Calculations on Mn2PCl in R-3m, No. 166 with DFT-PBEsol (remark: not the ground state) yield a density of states within about 0.2 eV of the Fermi energy of 0.608 states/eV per atom, an average vF of 2.714 10⁵ m/s, a spin polarisation in the vicinity of the Fermi level of -18.91 % and a largest local magnetic moment (spin contribution) of 2.641 Bohr magnetons.

Calculations on Mn2GaSi in Pmn21 (spins ferromagnetic) with DFT-PBE yield a net spin moment of 1.06 μB per atom.

With DFT (r2SCAN), we obtain for disodium peroxide in P-62m, No. 189 a lattice parameter a of 6.144 angstrom, a unit-cell parameter c of 4.425 angstrom, a mass per unit volume of 2.686 g/cc, an average nearest-neighbor distance of 1.939 angstrom and a minimum nearest-neighbour distance for Na of 2.296 angstrom. Experiment gives it a = 6.22, c = 4.47 Å and a density of 2.55 g/cm³ (hexagonal).

Calculations on Cs2NaBiF6 in Fm-3m, No. 225 with DFT (LDA) yield a bulk modulus of 46 GPa.

Calculations on Fe2Co3Pt3 in P-4m2, No. 115 (-1.6% (001) biaxial strain) with EAM (force field) yield an elastic strain energy of 2.876 meV per atom and an average in-plane normal stress (+ tensile, − compressive) of -2.429 GPa.

Calculations on KSrBr3 in P4/mbm, No. 127 with RPBE+D3 yield an average electron effective mass of 0.41 m₀.

Calculations on sodium lanthanum titanate in I-42m, No. 121 (at 8 gigapascals) with DFT-PBEsol yield a calculated Eg^dir of 2.171 eV.

Calculations on delta-niobium(III) nitride with SCAN yield a cell volume per atom of 10.9 Å³/atom. As measured, it has a volume of 10.50 Å³/atom (diffraction).

With DFT-PBEsol, we obtain for Ti3VO6 in Pm, No. 6 (+2% axial strain along [010] at fixed cross-section) a density of states within about 0.2 eV of the Fermi energy of 0.451 states/eV per atom, a spin polarisation in the vicinity of the Fermi level of -2.99 %, a largest local magnetic moment (spin contribution) of 0.261 Bohr magnetons, an elastic strain energy of 3.890 meV per atom and a longitudinal stress in uniaxial tension (+) or compression (−) of 6.233 GPa.

With DFT-PBE, we obtain for lanthanum(III) fluoride in Pnma, No. 62 (-0.5% strain applied along the [100] axis) a lattice parameter a of 6.963 angstrom, a b-axis lattice constant of 7.380 angstrom, a unit-cell parameter c of 4.577 angstrom, a mass per unit volume of 5.533 g/cc, an average nearest-neighbor distance of 2.467 angstrom and a shortest La–neighbor distance in the first coordination shell of 2.466 angstrom. Experimentally, unstrained LaF3 (hexagonal, P-3c1) has a density of 5.9 g/cm³ (298 K).

With PET-OMat-S (machine-learned potential), we obtain for Co3Ag3Sb2 in P4mm, No. 99 a formation enthalpy of 0.17 eV/atom.

With rev-vdW-DF2, we obtain for ordered W0.5Mo0.5STe in P-6m2, No. 187 (+3.6% shear deformation between [11-20] and [1-100]) an average nearest-neighbor distance of 2.570 angstrom, a shortest S–neighbor distance in the first coordination shell of 2.435 angstrom and a longest S–neighbour distance in the first coordination sphere of 2.469 angstrom.

Calculations on NiZnInSn in P3m1, No. 156 with DFT (LDA) yield a density of states within about 0.2 eV of the Fermi energy of 0.466 states/eV per atom and an average vF of 7.780 10⁵ m/s.

With MACE-MPA-0 (machine-learned potential), we obtain for ordered ScMg0.5Cd0.5AlO4 in Pm, No. 6 a formation enthalpy of -2.98 eV/atom.

Calculations on YGa2AlO6 in Cm, No. 8 with SevenNet-0 (machine-learned potential) yield a bulk modulus of 138 GPa.

Calculations on cobalt monosilicide in Pmmn, No. 59 with MS2 yield a density of states within about 0.2 eV of the Fermi energy of 0.333 states/eV per atom, an average vF of 4.321 10⁵ m/s, a spin polarisation in the vicinity of the Fermi level of -8.97 % and a largest local magnetic moment (spin contribution) of 0.670 Bohr magnetons.

Calculations on VSnPtSe6 in P3m1, No. 156 (-1% (0001) biaxial strain) with DFT (r2SCAN) yield a net spin moment of 0.14 μB per atom.

With GW (G0W0@PBE), we obtain for calcite-type scandium orthoborate (+3.6% shear deformation between [0001] and [1-100]) a calculated Eg^dir of 6.994 eV.

Calculations on ZnTe in F-43m with DFT-PBEsol yield a calculated energy band gap of 0.98 eV. In the lab, ZnTe (F-43m) shows a band gap of 2.2 eV (sphalerite).

With PET-OMAD-S (machine-learned potential), we obtain for Ru2NiGe2Si in P3m1, No. 156 (at 6 gigapascals) a cell volume per atom of 12.5 Å³/atom.

With rSCAN, we obtain for hexagonal close-packed elemental rhodium a density of states within about 0.2 eV of the Fermi energy of 1.671 states/eV per atom and an average vF of 3.835 10⁵ m/s.

Calculations on NbTiCr2N2 in P4mm with PET-OMat-S (machine-learned potential) (remark: without LO-TO splitting) yield a highest-frequency Γ mode without LO–TO splitting of 584 1/cm.

With DFT-PBEsol, we obtain for WGe in P-6m2, No. 187 a cell volume per atom of 15.6 Å³/atom.

Calculations on ordered W0.75Mo0.25O3 in P4, No. 75 with HSE06@PBE yield a calculated energy band gap of 2.35 eV.

With DFT-PBE, we obtain for Nb3V3Ru2 in R3m, No. 160 a calculated energy band gap of 0.00 eV.

With DFT-PBEsol, we obtain for ordered Cd0.5Mg0.5Te in P3m1, No. 156 a lattice parameter a of 4.576 angstrom, a unit-cell parameter c of 7.463 angstrom, a mass per unit volume of 4.810 g/cc, an average nearest-neighbor distance of 2.796 angstrom, a shortest Mg–neighbor distance in the first coordination shell of 2.786 angstrom and a longest Mg–neighbour distance in the first coordination sphere of 2.798 angstrom.

Calculations on V3Fe3Ga2C2 in P-4m2, No. 115 with DFT-PBE yield a formation enthalpy of -0.20 eV/atom.

With SevenNet-l3i5 (machine-learned potential), we obtain for RuCuAl4 in I422 a bulk modulus of 106 GPa.

Calculations on SnGe in P63/mmc with GFN1-xTB (tight binding) (remark: doubtful: it relaxed to a cell whose proportions differ from the given one's by over 8%) yield an elastic Debye temperature θD of 249.4 K.

Calculations on wurtzite zinc monosulfide (-0.8% (0001) biaxial strain) with WC yield a cell volume per atom of 19.5 Å³/atom. As measured, unstrained ZnS (P63mc) has a volume of 19.81 Å³/atom (diffraction).

Calculations on HfTaNbC3 in I4mm with SevenNet-l3i5 (machine-learned potential) yield a Hill-averaged shear modulus GH of 164.2 GPa, an aggregate Young's modulus Y (VRH) of 411.7 GPa, a C11 of 491.4 GPa, a C12 of 235.1 GPa, a C13 of 114.5 GPa and a C33 of 599.8 GPa.

Calculations on ordered Si0.5Ge0.5 in Imm2, No. 44 with LAK yield a calculated Eg^dir of 0.987 eV.